Formula  Space group  System  Method  Remark  Result  measured
Y₂OTe₂  P6̄m2  -  PBE  -  cell volume per atom 28 Å³ per atom  -
MnFePtNi  Pmmm  +6.75% shear strain between [100] and [010]  PBEsol  -  near-Fermi-level density of states (DOS, window half-width ≈ 0.4 eV) 0.922 states/eV per atom; largest single-site spin moment (m_max) 3.001 μB; strain energy per atom 27.64 meV/atom; τ_shear 10.64 GPa  -
VNI  -  2D form, on the lattice of TaNI  LDA  -  near-Fermi-level density of states (DOS, window half-width ≈ 0.2 eV) 0.944 states/eV per atom  -
sederholmite (NiSe)  -  -  vdW-DF-cx  -  cell volume per atom 15 Å³ per atom  volume 15.55 Å³/atom (diffraction)
CdAs₂SnS₆  -  2D form  HSE06  -  ionization energy 6.2 eV  -
AlYSc₂O₆  P4/mmm  -  PBE  -  cell volume per atom 13 Å³ per atom  -
Ge₂SSe  -  2D form, +1.2% biaxial strain in its plane  revPBE  doubtful: it relaxed to a cell whose proportions differ from the given one's by over 8%  E_vac − E_CBM 3.2 eV  -
MnRu₂Co  Imm2  on the lattice of MnFe2Co  r²SCAN  -  net magnetization 1.2 μ_B/atom  -
Nb  -  -  r²SCAN  -  near-Fermi-level density of states (DOS, window half-width ≈ 0.2 eV) 1.472 states/eV per atom; mean magnitude of the group velocity on the Fermi surface 5.754 10⁵ m/s  -
Li2ScTa  Pmm2  +1.5% uniaxial strain along [100]  r²SCAN  -  mean magnitude of the group velocity on the Fermi surface 3.592 10⁵ m/s  -
Mg₂ZnO₃  P3̄m1  -1% biaxial strain in the (11-20) plane  SCAN  -  electron effective mass 0.34 mₑ  -
TiPtSi  F-43m  -1.6% biaxial strain in the (001) plane  r²SCAN  -  strain energy per atom 6.383 meV/atom; average in-plane stress (tensile positive) -3.725 GPa  -
Ni₂NCl  P4₂  -  PBE  -  density ρ 4.761 g/cc; mean nearest-neighbor separation 1.913 Å; a 6.913 Å; cell length c 4.871 Å; average Ni-site bond length (first coordination sphere) 1.812 Å  -
LaNi₂Cd₄  P4₂/mnm  -  PBE  -  heat of formation -0.2 eV atom⁻¹  -
AlInN₂  R3̄m  -  LDA  -  ε(0) 27  -
Zr₂TaCo₂Si₃  Cmc2₁  +0.8% biaxial strain in the (001) plane  PET-OMat-S (machine-learned potential)  -  cell volume per atom 15 Å³ per atom  -